Computed values

r2SCAN meta-GGA run on corundum-type Mn2O3 finished: density of states within about 0.2 eV of the Fermi level = 0.345 states/eV per atom, spin polarisation near the Fermi level = 100 %, largest spin moment on one atom = 3.648 μB [lab value: Mn2O3 (Pbca): ordered moment 3.1 μB (for Mn, 2 K, neutron powder diffraction)]
DFT-LDA run on WRuRhPt [Pmmm] finished: density of states within about 0.2 eV of the Fermi level = 0.803 states/eV per atom, mean Fermi velocity = 3.809 10⁵ m/s
HISS run on Ta5V [Cmmm] finished: density of states within about 0.2 eV of the Fermi level = 0.900 states/eV per atom
TASK run on rhombohedral Sb [R-3m], +3.38% shear strain between [1-100] and [0001] finished: density of states within about 0.2 eV of the Fermi level = 0.035 states/eV per atom
r2SCAN-L run on L12 ZrRh3 [Pm-3m], +2.4% biaxial strain in the (111) plane finished: density of states within about 0.2 eV of the Fermi level = 0.946 states/eV per atom, mean Fermi velocity = 4.116 10⁵ m/s, energy relative to the unstrained cell = 22.38 meV/atom, mean in-plane stress, positive in tension = 9.355 GPa
GGA-PBEsol run on monoclinic Nb4CN3 [P2/m] finished: density of states within about 0.2 eV of the Fermi level = 0.324 states/eV per atom, shear modulus (Hill average) = 201.1 GPa, Young's modulus (Hill average) = 502.5 GPa, Poisson's ratio (Hill average) = 0.250, longitudinal speed of sound in a polycrystal = 8.481 km/s, transverse speed of sound in a polycrystal = 4.899 km/s
r2SCAN+SOC run on tetragonal CaZrIr2 [P4/mmm], -4.5% biaxial strain in the (001) plane (remark: doubtful) finished: density of states within about 0.2 eV of the Fermi level = 0.347 states/eV per atom, mean Fermi velocity = 7.266 10⁵ m/s
AM05 run on CaMgGa3 [I-4m2] finished: density of states within about 0.2 eV of the Fermi level = 0.242 states/eV per atom
GGA-PBEsol run on PdNiGe [P4/nmm] finished: density of states within about 0.2 eV of the Fermi level = 0.166 states/eV per atom, Drude plasma energy (mean over directions) = 3.336 eV, Drude plasma energy (in the basal plane) = 3.391 eV, Drude plasma energy (along c) = 3.223 eV, resistivity times mean free path, ρλ (mean over directions) = 27.66 10⁻¹⁶ Ω m², resistivity times mean free path, ρλ (in the basal plane) = 25.88 10⁻¹⁶ Ω m²
BEEF-vdW run on L12 Pt3In finished: density of states within about 0.2 eV of the Fermi level = 0.819 states/eV per atom, mean Fermi velocity = 3.760 10⁵ m/s
MS0 run on MgZr2Rh [P4mm], at 3 GPa finished: density of states within about 0.2 eV of the Fermi level = 0.477 states/eV per atom, mean Fermi velocity = 4.049 10⁵ m/s
BEEF-vdW run on tetragonal ZrIr2Cu [P4/mmm] finished: density of states within about 0.2 eV of the Fermi level = 0.830 states/eV per atom, mean Fermi velocity = 3.160 10⁵ m/s, Drude plasma energy (mean over directions) = 4.400 eV, Drude plasma energy (in the basal plane) = 4.891 eV, Drude plasma energy (along c) = 3.202 eV, resistivity times mean free path, ρλ (mean over directions) = 11.03 10⁻¹⁶ Ω m²
r2SCAN meta-GGA run on rhombohedral BaPt3 [R-3m], -1.5% uniaxial strain along [11-20] finished: density of states within about 0.2 eV of the Fermi level = 0.524 states/eV per atom, mean Fermi velocity = 6.003 10⁵ m/s, energy relative to the unstrained cell = 3.856 meV/atom, uniaxial stress, positive in tension = -3.403 GPa
DFT-LDA run on monoclinic LaAg3Al [Cm] finished: density of states within about 0.2 eV of the Fermi level = 0.506 states/eV per atom
vdW-DF2 run on tetragonal Ti5Pt3 [P4/mmm] finished: density of states within about 0.2 eV of the Fermi level = 1.178 states/eV per atom
PBEsol+SOC run on tetragonal InSc [P4/mmm] finished: density of states within about 0.2 eV of the Fermi level = 0.983 states/eV per atom
r2SCAN meta-GGA run on rhombohedral Cd4SnSe3Te2 [R3m] finished: density of states within about 0.2 eV of the Fermi level = 0.165 states/eV per atom
HSE06 hybrid DFT run on hexagonal Ni3Sb [P6_3/mmc] finished: density of states within about 0.2 eV of the Fermi level = 0.481 states/eV per atom
DFT-LDA run on cubic Nb6IrAl [Pm-3] finished: density of states within about 0.2 eV of the Fermi level = 0.905 states/eV per atom
GGA-PBEsol run on NiTi martensite, -2% uniaxial strain along [100] finished: density of states within about 0.2 eV of the Fermi level = 0.713 states/eV per atom, mean Fermi velocity = 2.040 10⁵ m/s, energy relative to the unstrained cell = 2.016 meV/atom, uniaxial stress, positive in tension = -2.088 GPa
AM05 run on cubic Mn3Pt [Pm-3m], +3% biaxial strain in the (110) plane, other dimensions held finished: density of states within about 0.2 eV of the Fermi level = 1.335 states/eV per atom, mean Fermi velocity = 3.251 10⁵ m/s, spin polarisation near the Fermi level = 15.97 %, largest spin moment on one atom = 0.662 μB [lab value: Mn3Pt (Pm-3m): ordered moment 3 μB (for Mn, give or take 0.3, at 77 K, by neutron diffraction, on a powder)]
r2SCAN+D4 run on hexagonal CuZnAs [P6_3mc], +2.4% biaxial strain in the (11-20) plane finished: density of states within about 0.2 eV of the Fermi level = 0.064 states/eV per atom
WC run on Hf2Mn3Ir [R-3m], -3% biaxial strain in the (11-20) plane (remark: not the ground state) finished: density of states within about 0.2 eV of the Fermi level = 0.897 states/eV per atom, spin polarisation near the Fermi level = 17.87 %, largest spin moment on one atom = 1.794 μB
GGA-PBEsol run on hexagonal Ti4RuAlC2 [P-6m2] finished: density of states within about 0.2 eV of the Fermi level = 0.653 states/eV per atom, shear modulus (Hill average) = 85.16 GPa, Young's modulus (Hill average) = 220.1 GPa, elastic constant C11 = 335.5 GPa, elastic constant C12 = 85.05 GPa, elastic constant C13 = 109.5 GPa